First-principles data

When bcc Au(111) surface (film 4.8 angstroms in thickness) is calculated with DFT-PBE, the work function φ is 5.56 eV. In the lab, Au (fcc, Fm-3m) shows a work function of 5.31 eV ((111) face). When an Al atom occupying a Si lattice site (AlSi) in FeB-type LaSi (1 out of 16) is calculated with PET-MAD-S 1.6 (machine-learned potential), the substitution energy E_sub is 0.67 eV. We ran DFT (r2SCAN) on MoN(101̄0) surface [P6₃/mmc] (film 5.0 angstroms in thickness) and found that its surface energy σ is 2.06 J/m2. When a Hf atom occupying a Nb lattice site (HfNb) (site 5 of 6) in Nb₂AsP [Cm] (with 16.7% hafnium) is calculated with DFT-PBEsol, the length of lattice vector a is 12.07 Å, the b is 3.374 Å, the c-axis length is 10.24 Å, the average of the 6 shortest interatomic distances from the doping site is 2.624 Å and the volume change per atom is 2.030 %. We ran HSE06@PBE on Li₃Na₃Sb₂(112̄0) surface [P3m1] (film 10.1 angstroms in thickness) and found that its ionization potential (IP) is 3.72 eV. When B2 CuPd(110) surface (film 6.3 angstroms in thickness) is calculated with DFT-PBEsol, the surface energy σ is 1.78 J/m2. When NiAs-type BaO [P63/mmc] is calculated with DFT-PBEsol, the calculated largest E_g near the Fermi energy is 2.334 eV and the calculated highest occupied to lowest unoccupied eigenvalue gap is 2.334 eV. As measured, BaO (Fm-3m) has a band gap of 3.8 eV. When Hf2CN [C2/m] is calculated with DFT (r2SCAN), the D(E) averaged from about 0.4 eV below to about 0.4 eV above E_F is 0.239 states/eV per atom. When GeSiCSn(112̄0) surface [R3m] (film 5.6 angstroms in thickness) is calculated with DFT-PBE (remark: doubtful: it includes the strain energy of another functional's geometry), the surface energy σ is 1.07 J/m2. When AgLi₃PCl [R3m] is calculated with HSE06@PBE, the calculated E_g (direct) is 3.045 eV. We ran SevenNet-0 (machine-learned potential) on an In atom occupying a Pb lattice site (InPb) in PbGaAu₂Li₄ [R3m] (1 out of 4) and found that its substitution energy E_sub is -0.36 eV. When Mg₃Sr₃N₄ [P2/m] is calculated with DFT (r2SCAN) (remark: doubtful), the D(E) averaged from about 0.4 eV below to about 0.4 eV above E_F is 0.031 states/eV per atom. We ran HSE06@PBE on WZ GaAs(101̄0) surface (film 3.5 angstroms in thickness) and found that its calculated E_g (direct) is 2.589 eV. In experiments on bulk GaAs (zincblende, F-43m), the band gap is 1.42 eV (297 K, earlier measurement quoted from literature). We ran MS2 on NbAs₂ [C2/m] and found that its D(E) averaged from about 0.2 eV below to about 0.2 eV above E_F is 0.085 states/eV per atom. When an atomically thin sheet of WNbSe₄ is calculated with DFT (r2SCAN), the work function φ is 5.50 eV. When orthorhombic PVO₄ [Cmcm] is calculated with DFT-PBE (remark: not the ground state), the largest atomic spin magnetic moment is 1.832 Bohr magnetons. In experiments on it, the ordered moment is 0.8 μB (for V, at 2 K, by neutron diffraction, on a powder). We ran SevenNet-l3i5 (machine-learned potential) on Fe₄CrTi₃S₈ [P3̄m1] (remark: doubtful: it relaxed to a cell whose proportions differ from the given one's by over 8%) and found that its C44 is 94.99 GPa, its highest phonon frequency at q = 0 for the cell used in the calculation is 367.6 cm⁻¹ and its ΔH_mix relative to TiFeS₂ (P3̄m1) and CrFeS₂ (P3̄m1) is 8.548 meV/atom. We ran DFT (r2SCAN) on RhRu₂(001) surface [C2/m] (film 18.4 angstroms in thickness) and found that its calculated electronic band gap is 0.00 eV. We ran DFT-PBE on Cu₃Co(001) surface [C2/c] (film 7.0 angstroms in thickness) and found that its D(E) averaged from about 0.2 eV below to about 0.2 eV above E_F is 0.838 states/eV per atom, its spin polarization near E_F is -63.15 % and its largest atomic spin magnetic moment is 1.721 Bohr magnetons. When K4Na4O2ICl3 [Amm2] is calculated with MACE-MPA-0 (machine-learned potential), the heat of formation is -1.51 eV/atom. We ran PBE+D3(BJ) on BiSn₂Sr₄SbP₄ [I4mm] and found that its volume is 28.7 Å3/atom. When a sheet of SnGeSb4Te6Se2 is calculated with DFT-PBEsol, the ΔE_mix vs. isostructural 2D SnGeSb₄Te₈ and 2D SnGeSb₄Se₈ is 11.33 meV/atom. When NiCoFe₆B₈ [C2] is calculated with DFT-PBEsol, the average distance d_avg from Ni to the 7 nearest atoms is 2.129 Å and the average distance d_avg from Co to the 7 nearest atoms is 2.095 Å. We ran DFT (r2SCAN) on VLu₂AsS₈ [I4̄m2] and found that its electron band mass is 0.81 m₀.